According to r²SCAN, thortveitite-type scandium pyrogermanate (+1.5% biaxial strain in the (100) plane, other dimensions held) (remark: without LO-TO splitting) has a highest optical phonon frequency at Γ of 1010 cm^-1. According to HSE, Au1 C2 Nb4 Zn1 in P-6m2, No. 187 (on the lattice of Nb4AuAlC2) has a DOS near EF (about ±0.2 eV) of 0.443 states/eV per atom. At the AM05 level, Ag1 As1 Li2 S4 in I-42m, No. 121 shows a calculated bandgap energy of 1.4 eV. At the OFR2 level, La2 Nb1 O8 V1 in I-4m2, No. 119 shows a formation energy from the elements of -3.2 eV atom⁻¹. Measurements on TaSe2 (P63/mmc) at ambient pressure find a volume of 21.67 Å³/atom (diffraction). At the rev-vdW-DF2 level, 3R-tantalum diselenide (at 4 GPa) shows a cell volume per atom of 20 Å3/atom. According to PET-OMat-S (machine-learned potential), D022 NbAl3 in I4/mmm has a lowest optical phonon frequency at Γ (imaginary shown as negative) of 175.7 cm^-1. At the MACE-MPA-0 (machine-learned potential) level, As4 Ge1 Mg2 Si1 in I-4, No. 82 shows a lowest optical phonon frequency at Γ (imaginary shown as negative) of 68.61 cm^-1. At the GGA-PBEsol level, Co1 Zn1 in Pm-3m, No. 221 (remark: without LO-TO splitting) shows a highest optical phonon frequency at Γ of 276 cm^-1. According to r²SCAN, Hg1 S2 Te2 Zn3 in R3m, No. 160 has a lowest optical phonon frequency at Γ (imaginary shown as negative) of 18.97 cm^-1. When MgO2 (Pa-3) is measured, the optical gap is 4.41 eV (nanostructure, UV-Vis absorption). According to HISS, MgO2 in Pa-3 (-4.5% biaxial strain in the (001) plane) has a calculated Eg (direct) of 8.270 eV, a strain energy of 41.62 meV atom⁻¹ and a mean in-plane stress (negative in compression) of -17.09 GPa. In experiments on BaO2 (I4/mmm), the volume is 16.33 Å³/atom (diffraction). At the optPBE-vdW level, barium peroxide in Fm-3m, No. 225 shows a cell volume per atom of 20 Å3/atom. According to rVV10, magnesium metastannate in P2_1/m, No. 11 has a lowest optical phonon frequency at Γ (imaginary shown as negative) of 83.41 cm^-1. According to PBEsol0, As4 Cd1 Sr4 Zn1 in Cm, No. 8 (on the lattice of Ca4ZnCdAs4) has a calculated bandgap energy of 1.9 eV. At the PET-OMat-S (machine-learned potential) level, Ge1 Ni2 Ru2 Si3 Sr2 in C2, No. 5 (remark: without LO-TO splitting) shows a highest optical phonon frequency at Γ of 403 cm^-1. According to PET-OMat-S+D3(BJ) (machine-learned potential), Mo3 S1 Se4 Te1 in Cm, No. 8 (-3.6% biaxial strain in the (100) plane) has a cell volume per atom of 19 Å3/atom. At the RPA@r2SCAN level, Cl2 H1 La1 in P6_3/mmc, No. 194 (remark: doubtful: it includes the strain energy of another functional's geometry) shows a formation energy from the elements of -2.0 eV atom⁻¹.